Simulation summary

SnO2 (P3121), (0001) surface, 6.4 Å film; DFT (PBE); calculated smallest direct gap: 1.542 eV [experiment: SnO2 (P42/mnm): band gap 3.5 eV (n-type electrode)]
zirconium(IV) silicate (100) (I-4m2), 9.3 Å film; r2SCAN meta-GGA; calculated smallest direct gap: 3.590 eV
As1 In3 P2 (100) (I-4m2), 4.3 Å film; HSE06@PBE; calculated smallest direct gap: 2.303 eV
β-TaNO (010), 7.5 Å film; HSE06@PBE; calculated smallest direct gap: 1.724 eV [experiment: bulk TaNO (P21/c): smallest direct gap 2.67 eV (powder, optical)]
alpha-cristobalite SiO2 (P41212), (001) surface, 7.1 Å film; HSE06@PBE; calculated smallest direct gap: 5.442 eV [experiment: bulk SiO2 (P42/mnm): optical gap 8.75 eV (single crystal, 290 K, optical absorption threshold)]
Al1 O6 Y3 (010) (Cm), 6.9 Å film; DFT (PBEsol); calculated smallest direct gap: 3.089 eV
Mg1 O2 Zn1 (010) (C2/m), 7.5 Å film; HSE06 hybrid DFT; calculated smallest direct gap: 2.439 eV [experiment: Mg1 O2 Zn1 (alloy, P63mc): band gap 4.5 eV (film)]
Pb4SSe2Te (Cm), sheet, 1 layer; HSE06@PBE; calculated smallest direct gap: 1.556 eV